Calculated properties

Task: estimate the PBEsol result for NaBC in P63/mmc.
Answer: volume 9.5 Å³ per atom

Q: What does PBEsol give for SnGe in Pmm2?
A: The density of states within about 0.2 eV of the Fermi level is 0.095 states/eV per atom.

Task: estimate the SevenNet-0 (machine-learned potential) result for AlCa2F8 in C2/m.
Answer: lowest optical phonon at the zone centre (negative if imaginary) 71.88 cm⁻¹

Task: estimate the PBEsol result for AlZr3 in P63/mmc.
Answer: density of states within about 0.2 eV of the Fermi level 0.848 states/eV per atom

Q: What does PBEsol give for reidite (ZrSiO4) in I41/a (at 5 GPa)?
A: The calculated band gap is 4.33 eV.
Experiment gives ZrSiO4 (amorphous) at ambient pressure a band gap of 6.0 eV.

Task: estimate the HSE12s result for PtSnS2Te2 in P2/m.
Answer: calculated smallest direct gap 0.664 eV

Q: What does HSE06 give for In3GaAs4 in P-3m1 (+1.5% shear, axes [1-100] and [0001])?
A: The calculated band gap is 0.00 eV.
Measurements on unstrained In3GaAs4 (alloy, F-43m) find a band gap of 0.57 eV (13 K, photoluminescence).

Task: estimate the r²SCAN result for Al2AgTi in P4mm.
Answer: energy of formation -0.11 eV per atom

Q: What does WC give for TiPdGe in P-62m?
A: The density of states within about 0.2 eV of the Fermi level is 0.558 states/eV per atom.

Q: What does PBEsol give for VTa5N6 in P-6?
A: The elastic constant C44 is 194.2 GPa, the Poisson's ratio (Hill average) is 0.251, the longitudinal speed of sound in a polycrystal is 6.568 km/s, the transverse speed of sound in a polycrystal is 3.787 km/s and the elastic Debye temperature is 565.0 K.

Task: estimate the PET-OMAD-S (machine-learned potential) result for SnSTe in F-43m (remark: without LO-TO splitting).
Answer: top optical phonon 294 cm⁻¹

Q: What does PBEsol give for AlPdRhZr in I-4m2?
A: The lowest optical phonon at the zone centre (negative if imaginary) is 119.8 cm⁻¹.

Q: What does PBEsol give for V2CGe in C2/m?
A: The energy of formation is -0.50 eV per atom.

Task: estimate the LDA result for SnNiAg2S4 in Fmm2.
Answer: calculated band gap 0.00 eV

Q: What does PBEsol give for PbGe3Si in Imm2 (keeping the SnGe3Si lattice)?
A: The lowest optical phonon at the zone centre (negative if imaginary) is 26.18 cm⁻¹.

Task: estimate the r²SCAN+SOC result for Ga4AlPSb4 in R3m.
Answer: energy of formation -0.24 eV per atom